{"compound": "hexagonal BaAu2", "space_group": "P6/mmm", "experimental value": "volume 27.44 Å³/atom (diffraction)", "method": "HSE06", "V/N [Å^3/atom]": 28.9}
{"compound": "CdHgTe2", "space_group": "P-4m2", "system": "3 + 3 superlattice", "method": "r²SCAN", "V/N [Å^3/atom]": 35.4}
{"compound": "K3LiO2", "space_group": "Ibam", "method": "r²SCAN", "V/N [Å^3/atom]": 19.6}
{"compound": "In3GaS2Se4", "space_group": "P1", "method": "HSE06", "V/N [Å^3/atom]": 28.2}
{"compound": "monoclinic InAl3Ga3P4Sb3", "space_group": "Cm", "method": "HSE06", "V/N [Å^3/atom]": 24.5}
{"compound": "cubic tungstia (WO3)", "space_group": "Im-3", "experimental value": "WO3 (P21/c): volume 13.24 Å³/atom (diffraction)", "method": "HSE06", "remark": "doubtful", "V/N [Å^3/atom]": 13.5}
{"compound": "CsRbAuP", "space_group": "Ama2", "method": "PET-MAD-S 1.6 (machine-learned potential)", "V/N [Å^3/atom]": 33.3}
{"compound": "orthorhombic aluminium antimonate (AlSbO4)", "space_group": "Cmcm", "method": "PBEsol", "V/N [Å^3/atom]": 11.6}
{"compound": "rhombohedral Al2AsSb", "space_group": "R3m", "system": "+1% strain applied along the [11-20] axis", "method": "PET-MAD-S 1.6 (machine-learned potential)", "V/N [Å^3/atom]": 26.3}
{"compound": "cubic LaAgZn2", "space_group": "Fm-3m", "method": "LDA", "V/N [Å^3/atom]": 19.2}
{"compound": "tetragonal LaScMo10", "space_group": "I4/mmm", "method": "r²SCAN", "V/N [Å^3/atom]": 17.0}
{"compound": "AgCuSb", "space_group": "F-43m", "system": "-4.5% biaxial strain in the (001) plane", "method": "BEEF-vdW", "V/N [Å^3/atom]": 20.2}